Simulation summary

MACE-MPA-0 (machine-learned potential) run on monoclinic TiSiO₄ [C2] finished: bulk modulus = 33 GPa
DFT-PBE run on tetragonal ScH₂F [P4/mmm] finished: bulk modulus = 55 GPa
DFT-PBEsol run on wurtzite ZnS [P63mc] finished: bulk modulus = 78 GPa [experimental value: bulk modulus = 76 GPa (single crystal)]
DFT (LDA) run on Na3BiO4 [I-42m] finished: bulk modulus = 51 GPa
vdW-DF-C09 run on trigonal Ge₃C [P3m1] finished: bulk modulus = 85 GPa
GFN1-xTB (tight binding) run on rhombohedral In₇PAs₆ [R3] finished: bulk modulus = 55 GPa
PET-OMat-S (machine-learned potential) run on hexagonal TaN [P6₃/mmc], on the lattice of MoN finished: bulk modulus = 464 GPa [experimental value: TaN (P-6m2): bulk modulus = 369 GPa (powder, synchrotron XRD in a diamond anvil cell to 41 GPa)]
DFT-PBEsol run on Mo3Ni [Pm-3m], on the lattice of Fe3Ni finished: bulk modulus = 767 GPa
DFT-PBEsol run on hexagonal TaAs [P-6m2] finished: bulk modulus = 188 GPa
MACE-MPA-0 (machine-learned potential) run on Au3Ag3Sn2 [Pmm2] finished: bulk modulus = 76 GPa
PET-MAD-S 1.6 (machine-learned potential) run on cubic BaF₂ [Fm-3m] finished: bulk modulus = 61 GPa [experimental value: bulk modulus = 58.4 GPa (298 K, adiabatic, from single-crystal elastic constants, ultrasonic)]
Stillinger-Weber (force field) run on rhombohedral ZnCd₃SeTe₃ [R3m] finished: bulk modulus = 48 GPa
SevenNet-0 (machine-learned potential) run on Ba2HfPbO6 [P4/mmm] finished: bulk modulus = 124 GPa
PET-OMat-S (machine-learned potential) run on monoclinic Al₃InN₂P₂ [Pm] finished: bulk modulus = 108 GPa
DFT-PBEsol run on B3NPAs [P3m1] finished: bulk modulus = 182 GPa
PET-OMat-S (machine-learned potential) run on Ge4C [C2/m] finished: bulk modulus = 81 GPa